Computed values

β1-Cu3Al (space group Fm-3m) by SevenNet-l3i5 (machine-learned potential) → formation enthalpy -0.18 eV/atom; vs measured: Cu3Al (phase not stated): formation enthalpy -16.8 kcal/mol (298 K)
ZrHf4N5 (space group #139) by DFT-PBEsol → average volume per atom 11.4 Å3/atom
Mn3PO7 (space group R3m) by PBE+U → average volume per atom 12.3 Å3/atom
VNa2F6 (space group #162) by PET-OMat-S (machine-learned potential) → Debye temperature ΘD from the average sound velocity 387.8 K
zincblende aluminum monophosphide (space group #216) by DFT-PBEsol → average volume per atom 20.4 Å3/atom
SnGa2Cd3O8 (space group #8), +2.4% biaxial strain in the (001) plane, other dimensions held by SevenNet-0 (machine-learned potential) → E(ε) − E(0) 13.79 meV atom⁻¹, average in-plane normal stress (+ tensile, − compressive) 6.498 GPa
SnBaO2 (space group #129), on the lattice of PbSnO2 by HSE06@PBE → computed minimum direct energy gap 2.090 eV
V2Ti3Si3 (space group #193) by PW91 → N(E) within ~0.4 eV of EF 0.686 states/eV per atom
TaTiSiGe (space group #47), +1% biaxial strain in the (001) plane by DFT (r2SCAN) → longest Ta bond length in the first coordination shell 2.973 Å, εzz (z normal to the (001) plane) -0.918 %
NiPd2Pt5Si8 (space group #6), +1.2% uniaxial strain along [010] by PET-OMat-S (machine-learned potential) → average volume per atom 14.9 Å3/atom
Fe2Ni (space group I4/mmm), started as I4/mmm by MEAM (force field) → average volume per atom 11.6 Å3/atom
In2ScAlN4 (space group I-4) by MACE-MPA-0 (machine-learned potential) → Hill shear modulus 52.55 GPa, Hill-averaged Young's modulus 138.4 GPa, elastic stiffness constant C11 169.8 GPa, elastic stiffness constant C12 106.4 GPa, elastic stiffness constant C13 102.9 GPa, elastic stiffness constant C33 170.4 GPa
NbO2 (space group Fm-3m) by DFT (r2SCAN) → D_calc 6.752 g/cm^3, average distance from each atom to its closest neighbor 2.153 Å, lattice parameter a 4.972 Å, d_min(Nb–any atom) 2.153 Å; vs measured: NbO2 (tetragonal, I41/a): density 5.9 g/cm³ (theoretical density)
Cd6S2Se3Te (space group #157) by DFT-PBEsol → hole effective mass (harmonic mean over directions) 0.220 m₀, Hill shear modulus 15.33 GPa, Hill-averaged Young's modulus 41.96 GPa, elastic stiffness constant C11 74.46 GPa, elastic stiffness constant C12 45.10 GPa
tin(II) oxide (SnO) (space group #225) by DFT (r2SCAN) → incompressibility 107 GPa; vs measured: SnO (P4/nmm): bulk modulus 35 GPa (powder, energy-dispersive X-ray diffraction under pressure)
GaS (space group R-3m), +1.2% biaxial strain in the (0001) plane by SevenNet-0+D3(BJ) (machine-learned potential) (remark: without LO-TO splitting) → top zone-centre optical mode 329 cm⁻¹; vs measured: GaS (3R rhombohedral R-3m): highest zone-centre phonon 362 cm⁻¹ (film, Raman)
B3 beryllium selenide by GW (G0W0@PBE) → computed minimum direct energy gap 5.607 eV; vs measured: smallest direct gap 5.5 eV (zincblende, direct gap at zone centre)
KCsClI (space group #160), +2.25% shear strain between [1-100] and [0001] by HSE06@PBE → computed minimum direct energy gap 4.704 eV
Ru2Co2CuAl3 (space group P2/m) by SevenNet-0 (machine-learned potential) → average volume per atom 12.7 Å3/atom
Mo2W2Se5Te3 (space group #156), +1.2% shear strain between [11-20] and [1-100] by PBE+D3(BJ) (remark: doubtful: the gap is so narrow that the bands may be inverted) → electron band mass 0.65 m₀
Ge5Si3 (space group #160), +0.75% uniaxial strain along [0001] by LAK → average volume per atom 22.8 Å3/atom
Nb4Ta2Se15 (space group #8) by DFT (r2SCAN) (remark: doubtful: the gap is so narrow that the bands may be inverted) → hole effective mass (harmonic mean over directions) 1.130 m₀
HgZn4S3Se2 (space group Cm), +1% biaxial strain in the (0001) plane by PET-MAD-S 1.6 (machine-learned potential) → E(ε) − E(0) 1.619 meV atom⁻¹, average in-plane normal stress (+ tensile, − compressive) 1.166 GPa
hexagonal boron nitride by DFT (LDA) → average volume per atom 8.5 Å3/atom; vs measured: volume 9.04 Å³/atom (diffraction)
Ni6CSi2 (space group #189) by rSCAN → N(E) within ~0.2 eV of EF 0.273 states/eV per atom
tetragonal barium metatitanate, at 8 GPa by DFT-PBEsol (remark: without LO-TO splitting) → top zone-centre optical mode 506 cm⁻¹; vs measured: BaTiO3 (tetragonal perovskite, P4mm) at ambient pressure: highest zone-centre phonon 520 cm⁻¹ (powder, 300 K, Raman spectroscopy)
NiCo2RuSi8 (space group #65), +1% biaxial strain in the (001) plane by DFT-PBE → N(E) within ~0.4 eV of EF 0.345 states/eV per atom
α-caesium lead bromide by DFT-PBEsol → computed band gap 1.77 eV
Cd3HgSe2Te2 (space group Pmm2) by PBE+D3 → Debye temperature ΘD from the average sound velocity 147.4 K
Sn4Ge3Si5 (space group Cm) by MS2 → average volume per atom 26.6 Å3/atom
alpha-SnS (space group Pnma) by rVV10 → average volume per atom 26.0 Å3/atom; vs measured: volume 24.54 Å³/atom (diffraction)
NiCo3Si4 (space group #146) by SevenNet-l3i5 (machine-learned potential) → average volume per atom 11.0 Å3/atom